Computed values

Fe₇InS₃₂Sc₁₅Sr in #160 by hybrid DFT (HSE06) -> computed electronic band gap 1.6 eV
Ge₂Sr₅Te₂ in #64 by r²SCAN+rVV10 -> heat of formation -1.3 eV atom⁻¹
NbO₄Si in #141 by DFT (r2SCAN) -> energy to create one oxygen vacancy on a crystal facet 5.36 eV
(011) As₂GaGeRh₄ surface in #6 by DFT (r2SCAN) -> ΔE_ads of undissociated H₂ at the r²SCAN level -0.18 eV
Li₂MgSe₄Sn in #121 by hybrid DFT (HSE06) -> computed smallest valence-to-conduction band separation at the same k-point 2.52 eV, computed band gap including spin-orbit coupling 2.39 eV [experimental value: Li2MgSe4Sn (orthorhombic diamond-like, Pmn21): band gap 2.62 eV (powder, 300 K, UV-vis-NIR diffuse reflectance)]
GaO₃Rh in #194 by hybrid DFT (HSE06) -> computed smallest valence-to-conduction band separation at the same k-point 3.50 eV, computed band gap including spin-orbit coupling 3.45 eV
SbTe in P-3m1 by rev-vdW-DF2 -> cell volume per atom 32 Å³/atom
GeMg₁₃Se₇Te₇ in #146 by HSEsol -> computed electronic band gap 1.7 eV
Ba₄N₄Ta in #15 by DFT (r2SCAN) (remark: the magnetic order is undecided) -> maximum atomic magnetic moment μ_max 0.05 Bohr magnetons, μ_0M_s 0.06 T
LiZn2AlS4 in Pmn21, P on S's site by r²SCAN, against HSE06's band edges -> donor level below the CBM 3.65 eV, E_A − E_V of the dopant 1.78 eV, energy separation between the deepest defect level and the nearest band edge 1.78 eV
Ni₂P₄Sr in #139 by DFT (r2SCAN) -> net magnetization 0.0 μB/atom
(041) Se₅Ti surface in #63 by r²SCAN+rVV10 -> surface energy σ 0.2 J m⁻²
AsB₄P₃ in #215 by r²SCAN+rVV10 -> heat of formation -0.4 eV atom⁻¹
Br₃CsGe in #19 by HSE06+D3 -> cell volume per atom 34 Å³/atom
Au4InSb4P8F47 in P1 by HSE06+D3 -> net magnetization 0.0 μB/atom
Ag₂Cl₆Hf in #162 by r²SCAN+rVV10 -> density 4.73 g/cm3, ΔE vs. competing phases 9 meV atom⁻¹, cohesive energy 3.83 eV atom⁻¹
KO₁₂P₃Th₂ in #167 by DFT (r2SCAN) -> stabilization energy due to electron self-trapping 1.11 eV, electron polaron level below the CBM 2.47 eV, energy level below the CBM of an electron self-trapped on Th 2.47 eV
Mn5Ge4O18 in P-421m by DFT (r2SCAN) -> B_0 255 GPa
half-Heusler CoGeNb by DFT (PBEsol) -> heat of formation -0.6 eV atom⁻¹
AlPt₂Sr₂ in #72 by DFT (r2SCAN) -> net magnetization 0.0 μB/atom
BaIr4Sb12 in Im-3, (310) surface by DFT (r2SCAN) -> surface energy σ 0.7 J m⁻²
Pd₄Sn in #87 by DFT (r2SCAN) -> density 11.47 g/cm3, ΔE vs. competing phases 2 meV atom⁻¹, cohesive energy 4.34 eV atom⁻¹, density of states at the Fermi level 0.44 per eV per atom
Ni₉Pd₄SiTe₂₅ in #143 by DFT (r2SCAN) -> net magnetization 0.0 μB/atom
O₇P₂V in #2 by DFT (r2SCAN) -> B_0 44 GPa